DFT results

## Ba2Cu2AsSbF2 (P4mm), +1.2% biaxial strain in the (001) plane
DFT-PBEsol results
mean atomic volume: 21.2 Å³ per atom

## Li3In2 (R-3m), biaxially strained by +0.5% in the (0001) plane
DFT-PBEsol results
mean atomic volume: 18.6 Å³ per atom
experiment: unstrained Li3In2 (R-3m): volume 19.18 Å³/atom (diffraction)

## NbMnPd6 (P4/mmm), under 10 GPa pressure
SevenNet-l3i5 (machine-learned potential) results
mean atomic volume: 14.7 Å³ per atom

## Zn3SbI3 (Pm)
DFT-PBEsol results
mean atomic volume: 33.2 Å³ per atom

## Ti2WGe2 (P4/mbm)
SOGGA results
mean atomic volume: 15.1 Å³ per atom

## VHf2SeS5 (Cm)
rVV10 results
mean atomic volume: 21.7 Å³ per atom

## germanium phosphide (P-3m1)
vdW-DF-cx results
mean atomic volume: 20.1 Å³ per atom
experiment: GeP (C2/m): volume 20.75 Å³/atom (90 K, diffraction)

## Ag3CuBr8 (R-3m)
DFT-r2SCAN results
mean atomic volume: 25.5 Å³ per atom

## K2TiN2 (P-3m1), biaxially strained by +2.4% in the (0001) plane
DFT-PBEsol results
mean atomic volume: 18.7 Å³ per atom

## PtAl3 (P6_3/mmc)
SevenNet-l3i5 (machine-learned potential) results
mean atomic volume: 16.1 Å³ per atom

## ZrRu5Si4 (P4/mmm)
DFT-PBEsol results
mean atomic volume: 13.2 Å³ per atom

## ZrNb3Si2 (Fmm2), biaxially strained by +2% in the (010) plane
DFT-PBEsol results
mean atomic volume: 17.0 Å³ per atom

## Au2Ag3 (P2/m)
MS-PBEl results
mean atomic volume: 17.1 Å³ per atom

## CoNi (R-3m)
MS1 results
mean atomic volume: 10.5 Å³ per atom

## Zn6Te5O (I222)
DFT-PBEsol results
mean atomic volume: 22.4 Å³ per atom

## Mo4AlGeC2 (P-6m2), biaxially strained by +2.4% in the (10-10) plane
vdW-DF3-opt2 results
mean atomic volume: 13.6 Å³ per atom

## RhPt3 (Pm-3m), biaxially strained by +1.2% in the (001) plane
vdW-DF-cx results
mean atomic volume: 14.9 Å³ per atom

## C10H8As3O6V (C2)
HSE06+D3 results
remark: doubtful: it relaxed to a cell whose proportions differ from the given one's by over 8%
mean atomic volume: 13.4 Å³ per atom

## ordered Hf0.5Zr0.5B2 (P6/mmm), biaxially strained by -2% in the (10-10) plane
DFT-PBEsol results
mean atomic volume: 9.6 Å³ per atom

## RbNa2VO4 (I-42m)
PET-MAD-S 1.6 (machine-learned potential) results
mean atomic volume: 15.6 Å³ per atom

## Sn5S2Se2Te (R3m)
DFT-r2SCAN results
mean atomic volume: 27.6 Å³ per atom

## POI3 (Pmn2_1), under uniaxial strain of +1% in the [001] direction
HSE06+D3 results
mean atomic volume: 41.2 Å³ per atom

## Cr2Ga2SeS5 (Cm), nonmagnetic calculation
r2SCAN+rVV10 results
mean atomic volume: 17.8 Å³ per atom

## CS2 (Cmce)
PET-OMat-S+D3(BJ) (machine-learned potential) results
mean atomic volume: 25.7 Å³ per atom

## C12H12S4 (P2_1/c), under 4 GPa pressure
r2SCAN+D3(BJ) results
mean atomic volume: 8.5 Å³ per atom
experiment: C12H12S4 (P21/c) at ambient pressure: volume 10.66 Å³/atom (296 K, diffraction)

## HfSnS2Te2 (Imma), biaxially strained by -2.4% in the (001) plane
rev-vdW-DF2 results
mean atomic volume: 27.4 Å³ per atom

## Nb2Co3Cu (R-3m)
DFT-HSE06 results
mean atomic volume: 12.6 Å³ per atom

## plutonium monoantimonide (Fm-3m), biaxially strained by +2.25% in the (001) plane
SevenNet-0 (machine-learned potential) results
mean atomic volume: 31.9 Å³ per atom
experiment: unstrained PuSb (Fm-3m): volume 30.15 Å³/atom (diffraction)

## Sc2Ni9Ga (P4/mmm), -2.4% biaxial strain in the (001) plane
DFT-PBEsol results
mean atomic volume: 11.6 Å³ per atom

## L12 Ni3Fe (Pm-3m), biaxially strained by +4.5% in the (111) plane
DFT-PBEsol results
mean atomic volume: 11.3 Å³ per atom
experiment: unstrained Ni3Fe (Pm-3m): volume 11.14 Å³/atom (diffraction)

## SrSnS2 (Pmc21)
PET-OMAD-S (machine-learned potential) results
mean atomic volume: 25.6 Å³ per atom

## LaCdIn2Al4 (P4/mmm), under uniaxial strain of -1.5% in the [110] direction
DFT-PBEsol results
mean atomic volume: 22.6 Å³ per atom